1. VSn2Se6 in R-3: HSE06+D3(BJ) (remark: not the ground state; doubtful) calculated band gap E$_g$ 0.0 eV
2. HfGe, (001) film, about 10 Å thick: WC calculated band gap E$_g$ 0.0 eV
3. Ba$_2$HgAsBi in Cmc2$_1$, no. 36: mTASK calculated band gap E$_g$ 0.4 eV
4. β-tellurium monoiodide: HISS calculated band gap E$_g$ 1.6 eV [measured: band gap 0.78 eV (β, single crystal, thermal gap from conductivity, electrical conductivity vs temperature)]
5. La$_6$Ag$_5$Al in Cmmm, no. 65: BLYP calculated band gap E$_g$ 0.0 eV
6. PbIn$_2$O$_4$ in C2/m, no. 12: BEEF-vdW calculated band gap E$_g$ 0.0 eV
7. BeHgS2 in R3m, (11-20) surface, 9.3 Å film: HSE12 calculated band gap E$_g$ 2.8 eV
8. KPbBr3 in Cmcm: EV93 calculated band gap E$_g$ 3.3 eV
9. Ruddlesden-Popper barium orthostannate: HSE06 calculated band gap E$_g$ 4.4 eV
10. Pd2AuTe6 (palladium gold telluride) in P-31m, No. 162, (10-10) surface plane, film thickness 12.3 Å: PBEsol calculated band gap E$_g$ 0.0 eV
11. Ru$_2$Co$_5$ in R$\bar{3}$m, no. 166: PBEsol+DMFT calculated band gap E$_g$ 0.0 eV
12. BeGeN2 in I-42d, (110) surface, 4.4 Å film: HSE06 calculated band gap E$_g$ 2.3 eV [measured: bulk BeGeN2 (Pmc21): band gap 4.9 eV (powder, diffuse reflectance)]
13. CdSbO$_2$F in P2$_1$/m, no. 11, 2D form, 2 ML: PBEsol+D3(BJ) calculated band gap E$_g$ 2.0 eV
14. ordered PbS$_{0.2}$Se$_{0.4}$Te$_{0.4}$(010) surface in C2/m, no. 12, film thickness 8.8 Å: HSEsol calculated band gap E$_g$ 1.5 eV
15. Ba2PdPH in P21/m, (010) surface, 4.4 Å film: PBEsol calculated band gap E$_g$ 1.4 eV
16. AgZn$_4$ in I4/m, no. 87: r²SCAN+D3(BJ)-ATM calculated band gap E$_g$ 0.0 eV